Simulation summary

crystal & space group & system & functional & remark & result & experiment \\
\hline
Li$_3$FeNbO$_5$ & Cm & - & HSE06 & - & calculated least direct gap 2.29 eV; density 4.34 g/cm³ & - \\
Rb$_2$PbBi$_2$ & Ibam & without spin polarization & r²SCAN & - & calculated band gap 0.2 eV & - \\
KMgInAs2 & P3m1 & - & HSEsol & - & energy of formation -0.6 eV per atom & - \\
K$_2$Ba$_2$OTe$_2$ & I4/mmm & - & HSE06 & - & calculated least direct gap 3.30 eV & - \\
K$_2$TcO$_4$ & I4/mmm & - & HSE06 & - & net moment 0.0 μB per atom & - \\
SnTe & Pnma & - & r2SCAN+rVV10 & - & net moment 0.0 μB per atom & - \\
CaMg$_3$Se$_4$ & P3m1 & - & r²SCAN & the crystal is unstable & energy to give off solid Se 2.75 eV per Se atom & - \\
NeMoI3 & P-6 & - & r2SCAN+rVV10 & - & net moment 0.0 μB per atom & - \\
Na$_3$Cd$_2$IrO$_6$ & C2/m & - & GGA-PBE & - & net moment 0.0 μB per atom & - \\
RbHSO4·H2O & P1 & - & HSE06 & - & calculated band gap 7.0 eV & - \\
Mn2RuO6 & P42/mnm & - & a test of r2SCAN+U's magnetic order (no splitting calculated) & - & mean altermagnetic splitting in HSE06 0.000 eV & - \\
HgTa$_2$O$_6$ & P2$_1$/c & - & GGA-PBE & - & energy of formation -2.3 eV per atom & - \\
hP16-WB3 & P63/mmc & - & GGA-PBE & - & volume 9 Å³ per atom & - \\
Hg$_2$SnSe$_4$ & I$\bar{4}$ & - & an optimally tuned hybrid (PBE-based) & - & tuned share of exact exchange at short range 25.3 %; spread of the Wannier function that it's tuned on 4.11 Å² & - \\
Mn2TaVO6 & Pc & - & r²SCAN & - & density 6.58 g/cm³; energy above competing phases 41 meV/atom; cohesive energy 6.13 eV/atom & - \\
RbKIBr & Pmmn & - & GGA-PBE & - & density 2.50 g/cm³; energy above competing phases 48 meV/atom; cohesive energy 2.68 eV/atom & - \\
chromium(III) vanadate & Cc & - & GGA-PBE & - & largest atomic moment 2.04 μB; magnetisation 0.00 T; lead of parallel spins over the best other order -6 meV per magnetic atom & CrVO4 (Cmcm): ordered moment = 2.1 μB (powder, for Cr, 4.2 K, low-resolution neutron diffraction) \\
Mn3FeSe5 & I-4m2 & - & r²SCAN & - & volume 22 Å³ per atom & - \\
V3Al & Pm-3n & - & GGA-PBE & - & volume 14 Å³ per atom & - \\
lutetium oxide chloride & R$\bar{3}$m & - & r2SCAN+rVV10 & - & bulk modulus 46 GPa & - \\
Ba$_3$Pt & P6$_3$/mmc & - & r²SCAN & - & volume 51 Å³ per atom & - \\
BaCaCl$_4$ & C2/c & - & PBEsol, at 300 K with vibrations & - & volume at 300 K with vibrations by PBEsol 29.90 Å³ per atom & - \\
(POBr3)(P4O9) & R3m & - & r2SCAN+D4 & - & energy of formation -1.7 eV per atom & - \\
Cr7Ni2Sb8 & Cm & - & r²SCAN & - & largest atomic moment 3.40 μB; magnetisation 0.78 T; size of the spin polarisation at Fermi level 54 %; lead of parallel spins over the best other order 3 meV per magnetic atom & - \\
LiSc$_2$Mg$_2$Ti$_2$C & R$\bar{3}$m & - & GGA-PBEsol & - & energy of formation -0.2 eV per atom & - \\
Bi2SnS5 & Pbam & - & r²SCAN & the crystal is unstable & energy given off on taking up O2 4.67 eV per molecule & - \\
ZnTlP & P2$_1$3 & - & HSE06 & - & calculated least direct gap 1.59 eV & - \\
LiBaI3 & R-3c & - & r2SCAN+rVV10 & - & net moment 0.0 μB per atom & - \\
FrRaBiThO6 & F-43m & - & HSE06 & - & calculated least direct gap 3.15 eV & - \\
La2CuFeO6 & R-3 & - & r²SCAN & - & density 6.99 g/cm³; energy above competing phases -24 meV/atom; cohesive energy 5.90 eV/atom & - \\
NaCu$_3$O$_4$ & Pm$\bar{3}$n & - & r²SCAN & - & volume 10 Å³ per atom & - \\
Mn2Co4SnSb & I41/amd & - & GGA-PBE & - & density 9.01 g/cm³; cohesive energy 4.30 eV/atom; states at Fermi level 0.26 per eV per atom & - \\